DFT results

Within GGA-PBEsol, Y6As2SbBi3 (space group C2/m, #12) is found to have a mean atomic volume of 27.7 A^3/atom.
LaFCl2 (space group R3m, #160) (uniaxially strained by +1.5% along [1-100], zero transverse strain) was studied in rev-vdW-DF2 (remark: doubtful: the pseudopotential, basis or grid may have caused an error), where its electron effective mass equals 2.77 m0.
Cs4HfO4 (space group C2/m) was studied in MACE-MPA-0 (machine-learned potential), where its mean atomic volume equals 27.8 A^3/atom.
Cd2ZnSSe2 (space group Cmc21) (+1.2% uniaxial strain along [100]) was studied in HSE06 hybrid DFT, where its lattice constant a equals 12.75 Å, its cell parameter along the b axis equals 7.185 Å, its lattice constant c equals 6.748 Å, its density equals 5.158 g cm⁻³, its mean NN distance equals 2.466 Å and its min. Se–1NN distance equals 2.480 Å.
V2Se3 (space group R-3, #148) was studied in r2SCAN meta-GGA (remark: doubtful: it includes the strain energy of another functional's geometry), where its ΔE_f equals -0.86 eV per atom.
La3CoAlS7 (space group P63, #173) (without spin polarization) was studied in HSE06 hybrid DFT, where its computed E_gap equals 0.00 eV.
Within HISS, ReIr3 (space group P63/mmc, #194) is found to have a computed E_gap of 0.00 eV.
Within SCAN, Mg2Ti4CN (space group P-3m1, #164) (using the Mg2Zr4CN cell parameters) is found to have a computed E_gap of 0.00 eV.
Within PBEsol+SOC, L10 FeNi is found to have a mean density of states in a window of roughly ±0.2 eV centred on E_F of 0.638 states/eV per atom, a maximum local spin moment of 2.534 μB and a largest single-atom μ_orb (magnitude) of 0.052 μB. When FeNi (alloy, Fm-3m) is measured, the ordered moment is 2.6 μB (for Fe, neutron diffuse scattering).
PtMo2Se2Te4 (space group P-6m2, #187) was studied in r2SCAN+rVV10, where its ΔE_f equals -0.17 eV per atom.
Within r2SCAN meta-GGA, MoPt5Cu4 (space group P4/mmm, #123) is found to have a ΔE_f of -0.21 eV per atom.
Within GLLB-SC, AlGa3P2As2 (space group Cm, #8) (at 1 GPa) is found to have a computed E_g (direct) of 2.176 eV.